DFT results

- HfSSe [P3m1], +0.75% uniaxial strain along [1-100]: PBE+D3(BJ) (remark: without LO-TO splitting) highest Γ-point phonon frequency 302 cm^-1
- Ga3PAsSb [Imm2]: DFT-PBEsol (remark: without LO-TO splitting) highest Γ-point phonon frequency 331 cm^-1
- HfS2, 2D sheet, +0.75% biaxial strain in its plane: MS2 (remark: without LO-TO splitting) highest Γ-point phonon frequency 327 cm^-1
- hexagonal close-packed Zr, -3.6% biaxial strain in the (0001) plane: DFT-PBEsol (remark: without LO-TO splitting) highest Γ-point phonon frequency 178 cm^-1
- In2AlAs3 [I-4m2]: DFT-PBEsol (remark: without LO-TO splitting) highest Γ-point phonon frequency 342 cm^-1
- CuZn4O5 [Imm2]: MACE-MPA-0 (machine-learned potential) (remark: without LO-TO splitting) highest Γ-point phonon frequency 484 cm^-1
- cubic CsPbBr3 [Pm-3m], +3.6% shear strain between [001] and [110]: DFT-PBEsol (remark: without LO-TO splitting) highest Γ-point phonon frequency 94 cm^-1
- TiVO4 [P2_1/m]: MACE-MPA-0+D3(BJ) (machine-learned potential) (remark: without LO-TO splitting) highest Γ-point phonon frequency 960 cm^-1
- SiGe [Pmma]: DFT-r2SCAN (remark: without LO-TO splitting) highest Γ-point phonon frequency 487 cm^-1 [expt.: Si0.5Ge0.5 (diamond-type random alloy, Fd-3m): highest zone-centre phonon = 490 cm⁻¹ (film, 300 K, Raman scattering)]
- Sc5InN6 [P2/m], -1% uniaxial strain along [010]: DFT-r2SCAN (remark: without LO-TO splitting) highest Γ-point phonon frequency 658 cm^-1
- LaIn2Sn [P4/mmm]: MACE-MPA-0 (machine-learned potential) (remark: without LO-TO splitting) highest Γ-point phonon frequency 134 cm^-1
- alpha-MoSi2 [I4/mmm], at 6 GPa: PET-OMAD-S (machine-learned potential) (remark: without LO-TO splitting) highest Γ-point phonon frequency 428 cm^-1 [expt.: MoSi2 (I4/mmm) at ambient pressure: highest zone-centre phonon = 440 cm⁻¹ (Raman scattering)]
- Ga3ScO6 [R3]: SevenNet-l3i5 (machine-learned potential) (remark: without LO-TO splitting) highest Γ-point phonon frequency 635 cm^-1
- CuPt-ordered InP0.5As0.5: PBE+D3(BJ) (remark: without LO-TO splitting) highest Γ-point phonon frequency 303 cm^-1
- NaCl-type ZrS: DFT-r2SCAN (remark: without LO-TO splitting) highest Γ-point phonon frequency 243 cm^-1
- B2 IrAl [Pm-3m], -3% uniaxial strain along [111], other dimensions held: DFT (LDA) (remark: without LO-TO splitting) highest Γ-point phonon frequency 353 cm^-1